DFT results

Compound; Symmetry; System; Method; Remark; Result; measured
Ba4 Br3 H4 I1; I4mm, #107; -; DFT-PBEsol; -; low-frequency dielectric constant 9.8; -
Hg2 Mg1 S1 Se2; Immm, #71; -; DFT-PBEsol; -; heat of formation -0.45 eV/atom; -
Al3 Ga1 N4; Pm, #6; -; r²SCANh; -; calculated lowest direct band-gap energy E_dir 4.892 eV; Al0.75Ga0.25N (alloy, wurtzite, P63mc): band gap 5.25 eV (film, 300 K, deep-UV photoluminescence)
Ge3 Hf3 N8; R-3m, #166; +1.5% biaxial strain parallel to (11-20); DFT-r2SCAN; -; "strain energy per atom 6.490 meV per atom; direction-averaged in-plane stress σ_ip (positive for tension) 5.881 GPa"; -
Mg4 S1 Se3; R3m, #160; -; DFT-r2SCAN; -; volume 25.4 A^3/atom; -
post-perovskite MgGeO3; -; +0.75% [010] uniaxial strain; PET-OMat-S (machine-learned potential); -; "strain energy per atom 0.474 meV per atom; uniaxial stress (+ tensile, − compressive) 2.162 GPa"; -
Al1 In1 Zr2; P4/mmm, #123; -; DFT-HSE06; -; lowest Γ-point phonon frequency excluding acoustic modes (imaginary reported as negative) 102.6 cm-1; -
Al4 Co6 Nb1 Ta1; I4/mmm, #139; -2.25% equibiaxial strain in (001), other strain components zero; WC; -; D(E) averaged from about 0.4 eV below to about 0.4 eV above E_F 0.521 states/eV per atom; -
Cu2 Ge1 Se1 Te2; Cmc21, #36; -; DFT-r2SCAN; -; "volumetric mass density 5.902 g/cc; average nearest-neighbour interatomic distance 2.467 Å; lattice constant a 12.44 Å; unit-cell edge length b 7.091 Å; unit-cell edge length c 6.809 Å; mean interatomic distance between copper and its 4 nearest neighbouring atoms 2.525 Å"; -
Ga1 Mg7; Fm-3m, #225; -; PET-MAD-S 1.6 (machine-learned potential); -; "aggregate compressional wave velocity V_P 5.246 km/s; transverse acoustic velocity v_T in polycrystalline form 2.836 km/s; Debye temperature from elastic wave velocities 337.6 K"; -
As8 Ge1 Mg4 Sn3; P1, #1; -; DFT-HSE06; -; "volumetric mass density 4.332 g/cc; average nearest-neighbour interatomic distance 2.552 Å; lattice constant a 6.928 Å; unit-cell edge length b 7.288 Å; unit-cell edge length c 8.543 Å; mean distance between the arsenic site and the 4 closest atoms 2.599 Å"; -
C1 Mo3 N1 Nb1; Imm2, #44; -; vdW-DF-cx; doubtful: it includes the strain energy of another functional's geometry; heat of formation -0.51 eV/atom; -
Au2 In1 Pd1; Fm-3m, #225; -; DFT-PBEsol; without LO-TO splitting; highest Γ-point phonon frequency 149 cm-1; -
N2 O1 Zr2; I4/mmm, #139; +1.6% biaxial strain parallel to (001); SevenNet-l3i5 (machine-learned potential); -; "strain energy per atom 4.506 meV per atom; direction-averaged in-plane stress σ_ip (positive for tension) 2.467 GPa"; -
C1 N1 Ti1 W1; Amm2, #38; -; DFT-PBEsol; -; heat of formation -0.76 eV/atom; -
LiYTe2; I41/amd; -; DFT-r2SCAN; -; electron effective mass m* 0.34 mₑ; -
xenotime-type LuPO4; -; P = 6 GPa; DFT-PBEsol; -; volume 11.0 A^3/atom; LuPO4 (I41/amd) at ambient pressure: volume 11.40 Å³/atom (diffraction)
Rb3NbO4; I4/mmm; -; optB88-vdW; -; lowest Γ-point phonon frequency excluding acoustic modes (imaginary reported as negative) -584.5 cm-1; -
Mg1 N2 Ti1; R-3m, #166; +2% biaxial strain parallel to (0001); DFT-PBEsol; -; "strain energy per atom 12.54 meV per atom; direction-averaged in-plane stress σ_ip (positive for tension) 10.31 GPa"; -
TaVGe; P4/nmm; -; r²SCAN+rVV10; -; calculated band gap 0.00 eV; -
Ti1 W5; P-3m1, #164; -; DFT-r2SCAN; -; product of resistivity and electron mean free path along the c direction 10.64 10⁻¹⁶ Ω m²; -
Cu3 Ni2 Zr1; P6/mmm, #191; keeping the ZrNi2Zn3 lattice; DFT-r2SCAN; -; "D(E) averaged from about 0.2 eV below to about 0.2 eV above E_F 0.578 states/eV per atom; largest single-site spin moment (m_max) 0.000 μ_B; isotropically averaged Drude plasma energy 4.076 eV; bare in-plane plasma frequency ω_p,ab 3.323 eV; c-axis unscreened plasma energy 5.269 eV; direction-averaged resistivity scaling figure of merit (ρ_0λ) 13.99 10⁻¹⁶ Ω m²"; -
Pb4 S1 Se2 Te1; R3m, #160; P = 6 GPa; r²SCAN+SOC; -; calculated lowest direct band-gap energy E_dir 0.175 eV; -
La1 Li2 Lu1 Te4; P2/m, #10; -; DFT-HSE06; -; calculated lowest direct band-gap energy E_dir 1.704 eV; -
Mg3Te2Se; Immm; -; r²SCAN+D3(BJ); -; calculated lowest direct band-gap energy E_dir 1.073 eV; -
Nb6IrNi; Pm-3; -; MACE-MPA-0 (machine-learned potential); -; bulk modulus 204 GPa; -
Ag1 Cu1 Mn1 Si1 Te4; I-4, #82; -; DFT-PBEsol; -; total magnetic moment per atom 0.61 μ_B/atom; -
Mg1 Si2; R-3m, #166; -; DFT-PBEsol; -; "elastic modulus C13 32.70 GPa; elastic modulus C33 106.9 GPa; elastic modulus C44 27.70 GPa; isotropic Poisson ratio (VRH) 0.262; aggregate compressional wave velocity V_P 7.099 km/s; transverse acoustic velocity v_T in polycrystalline form 4.032 km/s"; -
Co3 Fe1 Ni2; P2/m, #10; -; PBEsol+SOC; -; "D(E) averaged from about 0.2 eV below to about 0.2 eV above E_F 1.071 states/eV per atom; largest single-site spin moment (m_max) 2.442 μ_B; maximum absolute local orbital moment 0.074 μ_B"; -
C1 Ge2 Pb1 Si2; P3m1, #156; -; DFT-PBEsol; without LO-TO splitting; highest Γ-point phonon frequency 728 cm-1; -
Al2 Ru7; P-3m1, #164; -; DFT-HSE06; -; "D(E) averaged from about 0.2 eV below to about 0.2 eV above E_F 0.384 states/eV per atom; degree of spin polarisation around E_F 7.52 %; largest single-site spin moment (m_max) 2.120 μ_B"; -
Li1 Rh1 Sn1 Zr1; F-43m, #216; -0.75% biaxial strain parallel to (001); evGW@r²SCAN; -; calculated band gap 1.74 eV; -